We ran PBE on CdZnSSe in P3m1, No. 156 and found that its G_VRH is 20.05 GPa, its Hill Young's modulus EH is 53.35 GPa, its elastic constant C11 is 75.88 GPa, its elastic constant C12 is 39.13 GPa and its elastic constant C13 is 35.16 GPa. We ran PBEsol on TlNaO in P4/nmm, No. 129 and found that its atomic volume is 20.1 Å^3/atom. When MnFe3 in Pmm2, No. 25 is calculated with PET-OMat-S (machine-learned potential), the compression modulus is 227 GPa. When Fe4SnGe7 in Amm2, No. 38 ((100)-plane biaxial strain: -2%) is calculated with SevenNet-l3i5 (machine-learned potential), the E_strained − E_unstrained is 6.881 meV per atom and the direction-averaged in-plane stress σip (positive for tension) is -3.655 GPa. When InGa2Al2Sb5 in Imm2, No. 44 is calculated with PBEsol, the enthalpy of formation is -0.10 eV/atom. We ran r2SCAN on sinoite (Si2N2O) ((010) biaxial strain, ε∥ = -4.5%, ε⊥ = 0) and found that its computed band gap is 6.35 eV. When Mn2PtNi in Pmmm, No. 47 ((001)-plane biaxial strain: +1.5%) is calculated with LDA (remark: doubtful), the unit-cell edge length a is 2.587 angstrom, the cell length b is 3.651 angstrom, the c-axis lattice parameter is 4.934 angstrom, the volumetric mass density is 12.96 g/cc, the average nearest-neighbour interatomic distance is 2.263 angstrom and the shortest bond length from Pt to its first coordination sphere is 2.467 angstrom. We ran r²SCAN+D3(BJ) on calcite LuBO3 ((0001)-plane biaxial strain: +2%) and found that its mh* (harmonic average over directions) is 1.363 m_e. When ScGaBi2O6 in R3, No. 146 (uniaxial strain ε = +1.6% along [11-20]) is calculated with PBE, the E_strained − E_unstrained is 1.133 meV per atom and the uniaxial stress (+ tensile, − compressive) is 1.895 GPa. When V3As2Se3 in P-62m, No. 189 (+4.5% shear deformation between [0001] and [1-100]) is calculated with LDA (remark: not the ground state), the density of states within about 0.2 eV of the Fermi energy is 0.823 states/eV per atom, the spin polarization ratio near the Fermi energy is 42.43 % and the maximum local spin moment is 1.217 μB. When BaCaTi2O6 in Pm, No. 6 is calculated with PBE, the mh* (harmonic average over directions) is 1.192 m_e. When RbPbI2Br in P4/mmm (at 2 GPa) is calculated with PET-OMAD-S (machine-learned potential), the lowest Γ-point phonon frequency excluding acoustic modes (imaginary reported as negative) is -33.91 cm⁻¹. We ran LDA on SnO2 in P6_3mc, No. 186 ((0001)-plane biaxial strain: +4.5%) and found that its atomic volume is 12.2 Å^3/atom. When unstrained SnO2 (P42/mnm) is measured, the volume is 11.92 Å³/atom (diffraction). We ran PBEsol on LiZnPO4 in I-4, No. 82 and found that its computed Eg (direct) is 5.087 eV. We ran PBE on MgZn4O5 in R3m, No. 160 and found that its effective mass of electrons is 0.17 m_e. We ran PBE on InAlAsP in Pmm2, No. 25 (+2% strain along the [100] axis, no transverse cell relaxation) and found that its E_strained − E_unstrained is 3.520 meV per atom and its uniaxial stress (+ tensile, − compressive) is 2.257 GPa.